{"formula": "Sc4Fe", "sg": "I4/m, tetragonal", "case": "-1.5% [001] uniaxial strain", "xc": "r2SCAN", "volume [Å³/atom]": 20.9}
{"formula": "CuHg2TlSe4", "sg": "Cm, monoclinic", "xc": "PBEsol", "volume [Å³/atom]": 27.0}
{"formula": "Sc3GeN", "sg": "Pm-3m, cubic", "case": "P = 3 GPa", "xc": "PBEsol", "volume [Å³/atom]": 15.7}
{"formula": "HfZrB4", "sg": "P6/mmm, hexagonal", "case": "(10-10)-plane biaxial strain: -1%", "xc": "LDA", "calculated band gap [eV]": 0.00}
{"formula": "SnGe12Si3", "sg": "Pm, monoclinic", "xc": "r2SCAN", "energy of formation [eV/atom]": 0.03}
{"formula": "TaCr3S8", "sg": "R-3m, rhombohedral", "case": "uud state", "xc": "LDA", "calculated band gap [eV]": 0.00}
{"formula": "Au2CdSiS4", "sg": "I-42m, tetragonal", "xc": "LDA", "remark": "doubtful: it includes the strain energy of another functional's geometry", "energy of formation [eV/atom]": -0.37}
{"formula": "B2 TiRu", "xc": "PBEsol", "volume [Å³/atom]": 14.1, "lab value": "volume 14.47 Å³/atom (diffraction)"}
{"formula": "FeB", "sg": "Cmcm, orthorhombic", "case": "moments aligned in the same direction", "xc": "PBEsol", "net moment [μB/atom]": 0.56, "lab value": "FeB (Pnma): net moment 0.55 μB/atom (from magnetic isotherms, on a polycrystal)"}
{"formula": "CaAu2Al", "sg": "P6_3/mmc, hexagonal", "xc": "r2SCAN", "energy of formation [eV/atom]": -0.71}
{"formula": "N", "sg": "P42/mnm", "case": "at 4 GPa", "xc": "PET-MAD-S 1.6+D3(BJ) (machine-learned potential)", "volume [Å³/atom]": 14.7}
{"formula": "Fe3Ni5", "sg": "P4/mmm, tetragonal", "xc": "EAM (force field)", "bulk modulus [GPa]": 150}